Simulation summary

According to PBEsol+DMFT, H<sub>4</sub>MnSb<sub>3</sub>NS<sub>6</sub> (R3, No. 146) has a largest lasting moment of a d shell in the paramagnet of 4.822 μB and a largest instantaneous moment of a d shell of 4.840 μB.
At the DFT-LDA level, In4SnS4 (Pa-3) (on the lattice of In4SnSe4) shows an electron effective mass of 0.14 m_e.
According to GGA-PBEsol, La2LuSn2 (Immm) has a lowest optical phonon at the zone centre (negative if imaginary) of 59.15 cm⁻¹.
According to rVV10, C<sub>6</sub>H<sub>4</sub>BCl<sub>3</sub>N<sub>2</sub>S (C2/m, No. 12) has a bulk modulus of 14 GPa.
At the GGA-PBEsol level, LaAg<sub>2</sub>AlPb (I4mm, No. 107) (I4mm order with 50% unlike pairs) shows a volume of 23.0 Å³/atom.
At the r²SCAN+rVV10 level, C<sub>12</sub>O<sub>12</sub>Ru<sub>4</sub>S<sub>4</sub> (I-43m, No. 217) (at 4.5 GPa) shows a volume of 13.4 Å³/atom.
According to HSE, Sc<sub>4</sub>Hf<sub>2</sub>TlIn (P4/mmm, No. 123) (+1.5% biaxial strain in the (001) plane) has a volume of 23.3 Å³/atom.
According to GGA-PBEsol, Pd<sub>3</sub>NiSn<sub>2</sub>Sb<sub>6</sub> (R-3, No. 148) (+1.5% biaxial strain in the (10-10) plane) has a volume of 22.2 Å³/atom.
At the GGA-PBEsol level, Rh3Ir (P63/mmc) shows a density of 15.20 g/cm³, a mean distance to the nearest neighbour of 2.673 Å, a lattice constant a of 5.390 Å, a lattice constant c of 4.349 Å and a mean distance from the Ir site to its 12 nearest neighbours of 2.684 Å.
According to r²SCAN, spinel ZnGa<sub>2</sub>O<sub>4</sub> (+1.6% uniaxial strain along [001]) has an electron effective mass of 0.26 m_e.
At the GGA-PBEsol level, Y<sub>4</sub>BiS<sub>3</sub> (I4/mmm, No. 139) shows a bulk modulus of 85 GPa.
According to r²SCAN, Ge4Si5C3 (Pm) (at 12 GPa) has a volume of 14.6 Å³/atom.
According to r²SCAN+D3(BJ)-ATM, C<sub>3</sub>H<sub>20</sub>N<sub>4</sub>O<sub>10</sub> (Fmm2, No. 42) (at 4 GPa) has a volume of 7.0 Å³/atom. In experiments on C3H20N4O10 (Fmm2) at ambient pressure, the volume is 8.10 Å³/atom (diffraction).
At the MACE-MPA-0 (machine-learned potential) level, RhPt<sub>8</sub> (I4/mmm, No. 139) shows a formation energy of -0.01 eV/atom.
At the CHGNet 0.3.0+D3(BJ) (machine-learned potential) level, InBiNb<sub>2</sub>O<sub>8</sub> (I-4, No. 82) shows a lowest optical phonon at the zone centre (negative if imaginary) of 80.24 cm⁻¹.
According to HISS, MgAg<sub>2</sub>Zn (P4/mmm, No. 123) (on the lattice of MgAg2Sn) has a theoretical band gap of 0.00 eV.